Computed values

hybrid DFT (HSE06) predicts that CsCdP in P63/mmc has a calculated least direct gap of 1.07 eV. Experiment gives Li2S (Fm-3m) a density of 1.66 g/cm³ (given as specific gravity). hybrid DFT (HSE06) predicts that Li2S in Pnma has a calculated least direct gap of 5.17 eV, a density of 1.79 g/cm³ and an energy above competing phases of 59 meV/atom. hybrid DFT (HSE06) gives CuAs2Cl in P21/m a calculated least direct gap of 1.24 eV. hybrid DFT (HSE06) gives Ba2CdAs2 in Cmc21 a calculated least direct gap of 1.07 eV. r2SCAN+U predicts that MgFeMoO4 in Imma has a calculated least direct gap of 1.48 eV. hybrid DFT (HSE06) predicts that LiAuF2 in R-3m has a calculated least direct gap of 3.54 eV. DFT-PBE gives K4I3Cl in Pm-3m a calculated least direct gap of 4.03 eV. PBE0 predicts that CsBiF6 in R-3 has a calculated least direct gap of 6.48 eV and a density of 4.61 g/cm³. hybrid DFT (HSE06) gives Zn3AsI3 in Pm a calculated least direct gap of 2.44 eV. hybrid DFT (HSE06) predicts that AgCN in R3m has a calculated least direct gap of 4.92 eV. r2SCANh gives CrMoO3 in R-3 a calculated least direct gap of 2.08 eV and a density of 6.27 g/cm³. hybrid DFT (HSE06) gives ErSI in Pmmn (remark: 4f levels left out) a calculated least direct gap of 3.39 eV. DFT (r2SCAN) predicts that NaEuBO3 in C2/m has a calculated least direct gap of 0.22 eV. As measured, Tb2O3 (Ia-3) has a band gap of 3.8 eV (optical edge). hybrid DFT (HSE06) predicts that hexagonal Tb2O3 (remark: 4f levels left out) has a calculated least direct gap of 6.14 eV. hybrid DFT (HSE06) predicts that RaSi2O3S2 in Cmc21 has a calculated least direct gap of 4.85 eV. hybrid DFT (HSE06) gives OsRhSb5Se in P1 a calculated least direct gap of 0.32 eV. DFT (r2SCAN) predicts that AcPaO4 in C2/c has a calculated least direct gap of 3.45 eV. hybrid DFT (HSE06) gives K2HgPdF6 in Fm-3m a calculated least direct gap of 2.71 eV and a density of 4.80 g/cm³. hybrid DFT (HSE06) predicts that Ca2CuZn2P3 in P63/mmc has a calculated least direct gap of 1.24 eV, a density of 4.01 g/cm³ and an energy above competing phases of -1 meV/atom. hybrid DFT (HSE06) predicts that Ba4SnI5 in C2/m has a calculated least direct gap of 0.61 eV. DFT (r2SCAN) predicts that Cr3TeBr7 in P3m1 has a calculated least direct gap of 1.72 eV. hybrid DFT (HSE06) gives Li3AlH6 in R-3 a calculated least direct gap of 4.91 eV. hybrid DFT (HSE06) predicts that HgTi2N2Cl4 in P21/c has a calculated least direct gap of 1.58 eV. DFT-PBE gives cubic Co3O4 a calculated least direct gap of 0.35 eV.